{"formula": "scandium aluminum indium oxide ScAlIn2O6", "sg": "R3", "xc": "PW91", "volume per atom [Å³ per atom]": 12}
{"formula": "BiTeCl", "sg": "P63mc", "xc": "PBE+D3", "volume per atom [Å³ per atom]": 34}
{"formula": "gallium scandium arsenide Ga2ScAs3", "sg": "Cm", "xc": "PBE", "volume per atom [Å³ per atom]": 26}
{"formula": "alpha-CdSO4", "xc": "r2SCAN+rVV10", "volume per atom [Å³ per atom]": 12, "lab value": "volume = 12.12 Å³/atom (diffraction)"}